First-principles data

compound, space group, case, functional, remark, result, measured
KNa2CuO2, No. 139, -, r2SCAN, -, volume per atom 16.2 Å^3/atom, -
VCrB, Ima2, -, PBEsol, doubtful: the cell and its end members may not have kept one structure, formation energy referenced to the I4/mcm phases of Cr2B and V2B -13.13 meV atom⁻¹, -
CdSbBr, No. 11, -, rVV10, -, volume per atom 31.7 Å^3/atom, -
Mg4TiSiO8, No. 216, -, LDA, doubtful, m_e* 3.46 m_e, -
W3MoS4O4, No. 6, -3% uniaxial strain along [100], HSE06+D3(BJ), -, computed energy gap 1.49 eV, -
AgF2 (silver(II) fluoride), No. 14, +1% biaxial strain in the (001) plane, r2SCAN, -, lowest optical phonon frequency at Γ (imaginary shown as negative) 47.81 cm⁻¹, -
ordered Al0.5Ga0.5O, No. 44, -, r2SCAN+D3(BJ)-ATM, doubtful: the cell and its end members may not have kept one structure, formation energy referenced to the Immm phases of GaO and AlO -56.83 meV atom⁻¹, -
TaSiC2, No. 186, -, r2SCAN, -, ρ_calc 7.859 g/cm3; mean nearest-neighbor separation 1.961 Å; lattice parameter a 3.218 Å; lattice parameter c 10.98 Å; mean Ta-site bond distance (CN = 4) 2.079 Å, -
Cs2H2SSe, No. 6, -, r2SCAN, without LO-TO splitting, top zone-centre optical mode 2656 cm⁻¹, -
SO3 (sulfur trioxide), No. 14, +3% biaxial strain in the (010) plane, r2SCAN+D3(BJ), -, lowest optical phonon frequency at Γ (imaginary shown as negative) 38.86 cm⁻¹, -
Rh2CoAl3, No. 123, -, LDA, -, computed energy gap 0.00 eV, -
MgCdHg2Se4, No. 121, "+1.6% uniaxial strain along [100], other dimensions held", evGW0@r2SCAN, -, computed energy gap 0.92 eV, -
In7PAs6, No. 160, at 4 GPa, HISS+SOC, -, computed energy gap 1.13 eV, -
ZrNi2Cu3, P6/mmm, -, PBEsol, -, formation energy per atom -0.20 eV per atom, -
ordered Si2.25Ge0.75N4, No. 1, -, HSE06, doubtful: it includes the strain energy of another functional's geometry, formation energy referenced to the P31c phases of Si3N4 and Ge3N4 4.082 meV atom⁻¹, -
CdSnPSb, No. 24, -, PET-OMAD-S (machine-learned potential), -, volume per atom 29.2 Å^3/atom, -
Sc3Co, No. 194, on the lattice of Sc3Sn, PBEsol, -, spin polarization near the Fermi level -5.27 %; highest spin magnetic moment among all atomic sites 0.649 Bohr magnetons, -
PbCdSn2Se4, P2/m, -, BEEF-vdW, -, G_VRH 22.36 GPa; Hill-averaged Young's modulus 57.79 GPa; Voigt-Reuss-Hill Poisson ratio ν_VRH 0.292; longitudinal wave velocity of the polycrystalline aggregate 3.446 km/s; aggregate shear-wave velocity V_S 1.868 km/s; elastic-constant Debye temperature T_D 203.7 K, -
LaSc2Si3, No. 123, -, r2SCAN, -, density of electronic states g(E) within roughly 0.2 eV on either side of the Fermi level 0.718 states/eV per atom; Drude plasma energy ħω_p averaged over directions 2.976 eV; in-plane Drude plasma frequency 2.404 eV; Drude plasma energy ħω_p along the c axis 3.876 eV; direction-averaged ρλ 17.94 10⁻¹⁶ Ω m²; ρλ perpendicular to the c-axis 26.55 10⁻¹⁶ Ω m², -
PbGe3, No. 160, -, r2SCAN, -, volume per atom 27.3 Å^3/atom, -
Al4PAsSb2, No. 156, -, PBEsol, without LO-TO splitting, top zone-centre optical mode 420 cm⁻¹, -
K4NiP2S8, No. 2, -, MACE-MPA-0+D3(BJ) (machine-learned potential), -, bulk elastic modulus 20 GPa, -
wurtzite BAs, P63mc, -1.5% uniaxial strain along [0001], CHGNet 0.3.0 (machine-learned potential), -, volume per atom 14.0 Å^3/atom, unstrained BAs (F-43m): volume = 13.63 Å³/atom (diffraction)
ordered HgS0.75Se0.25, No. 139, on the lattice of Cd4S3Se, r2SCAN+SOC, -, density of electronic states g(E) within roughly 0.2 eV on either side of the Fermi level 0.423 states/eV per atom, -